Simulation summary

Q: What does DFT-PBEsol give for wurtzite BP (space group P63mc)?
A: The volume is 12 Å³ per atom.
As measured, BP (F-43m) has a volume of 11.68 Å³/atom (diffraction).

Task: estimate the PET-OMAD-S (machine-learned potential) result for half-Heusler HfNiSn (space group F-43m) (+1.2% biaxial strain in the (001) plane).
Answer: volume 19 Å³ per atom
In the lab, unstrained HfNiSn (F-43m) shows a volume of 18.76 Å³/atom (diffraction).

Task: estimate the MACE-MPA-0 (machine-learned potential) result for Ba2RuTaO6 (space group Fm-3m).
Answer: volume 14 Å³ per atom

Q: What does DFT (LDA) give for O3-NaCoO2 (space group R-3m) (+1% biaxial strain in the (0001) plane)?
A: The volume is 9 Å³ per atom.

Task: estimate the DFT-r2SCAN result for AlBP<sub>2</sub> (space group P-4m2) (pressure: 15 GPa).
Answer: volume 14 Å³ per atom

Q: What does PET-MAD-S 1.6+D3(BJ) (machine-learned potential) give for ZnO (space group F-43m)?
A: The volume is 12 Å³ per atom.
As measured, ZnO (P63mc) has a volume of 11.90 Å³/atom (293 K, diffraction).

Q: What does DFT-PBEsol give for KH (space group Fm-3m)?
A: The volume is 22 Å³ per atom.
Experiment gives it a volume of 23.15 Å³/atom (diffraction).

Q: What does DFT-PBE give for zinc-blende GaSb?
A: The volume is 30 Å³ per atom.

Task: estimate the MACE-MPA-0 (machine-learned potential) result for zinc-blende ZnSe (uniaxially strained by +2% along [111]).
Answer: volume 24 Å³ per atom
Experiment gives unstrained ZnSe (F-43m) a volume of 22.55 Å³/atom (diffraction).

Task: estimate the DFT-PBEsol result for epsilon-TiH2 (space group I4/mmm).
Answer: volume 7 Å³ per atom
As measured, TiH2 (I4/mmm) has a volume of 7.25 Å³/atom (diffraction).

Q: What does MACE-MPA-0 (machine-learned potential) give for fluorite-type HgF<sub>2</sub> (uniaxially strained by -2.4% along [111])?
A: The volume is 15 Å³ per atom.
In the lab, unstrained HgF2 (Fm-3m) shows a volume of 14.17 Å³/atom (diffraction).

Task: estimate the DFT-r2SCAN result for cubic Ag2O (space group Pn-3m) (at 12 GPa).
Answer: volume 16 Å³ per atom
In experiments on Ag2O (Pn-3m) at ambient pressure, the volume is 17.98 Å³/atom (diffraction).